Simulation summary

[r2SCAN+rVV10] SnTl2Cl4F2 in C2/m: mean atomic volume = 24.2 Å^3/atom
[r2SCAN+rVV10] spinel disodium molybdate: mean atomic volume = 13.1 Å^3/atom; vs experimental value: volume = 13.50 Å³/atom (298 K, diffraction)
[r2SCAN meta-GGA] antiperovskite PbSr3O in Pm-3m: mean atomic volume = 27.6 Å^3/atom; vs experimental value: volume = 27.32 Å³/atom (diffraction)
[r2SCAN meta-GGA] ThTi2O6 (thorium titanate) in C2/c: mean atomic volume = 12.2 Å^3/atom; vs experimental value: volume = 12.11 Å³/atom (diffraction)
[r2SCAN meta-GGA] Sn3AlNb2Zr3 in P63/mcm: mean atomic volume = 20.2 Å^3/atom
[optB86b-vdW] Ge2Sb2Se3S2 in P-3m1: mean atomic volume = 23.9 Å^3/atom
[r2SCAN meta-GGA] Be2ScC2 in I4/mmm: mean atomic volume = 8.5 Å^3/atom
[r2SCAN+rVV10] CsNi2Te3 in P-3m1: mean atomic volume = 30.4 Å^3/atom
[r2SCAN meta-GGA] RbBS8 in C2: mean atomic volume = 25.8 Å^3/atom
[r2SCAN+rVV10] AuRbCl3 in C2/m: mean atomic volume = 28.1 Å^3/atom
[r2SCAN+rVV10] KNaNb2O6 (NKN) in R3: mean atomic volume = 12.5 Å^3/atom
[r2SCAN+rVV10] AlTi2B2 in P63/mmc: mean atomic volume = 11.9 Å^3/atom
[DFT (PBE)] Pt3Pd in Pm-3n: mean atomic volume = 16.1 Å^3/atom
[r2SCAN meta-GGA] K2PbSnO3 in R3m: mean atomic volume = 22.0 Å^3/atom
[r2SCAN+rVV10] AuYSe2 in R-3m: mean atomic volume = 29.8 Å^3/atom
[r2SCAN+rVV10] Sn2OF2 in C2/m: mean atomic volume = 18.0 Å^3/atom; vs experimental value: volume = 18.87 Å³/atom (diffraction)
[r2SCAN+rVV10] Tl3IBr2 in Cmcm: mean atomic volume = 34.7 Å^3/atom
[r2SCAN+rVV10] Ba3Sc2O5Cl2 in I4/mmm: mean atomic volume = 17.9 Å^3/atom
[r2SCAN meta-GGA] IrAs in Pnma: mean atomic volume = 16.0 Å^3/atom
[DFT (PBEsol)] Fe2MgB2 in I4/mmm: mean atomic volume = 9.8 Å^3/atom
[r2SCAN meta-GGA] ZnCsSb2 in P21/c: mean atomic volume = 37.6 Å^3/atom
[r2SCAN+rVV10] PtNa2As2 in Cmcm: mean atomic volume = 21.9 Å^3/atom
[HSE06+D3] MoTeS in P63mc: mean atomic volume = 19.4 Å^3/atom
[r2SCAN meta-GGA] ScAc3O6 in P21/c: mean atomic volume = 16.6 Å^3/atom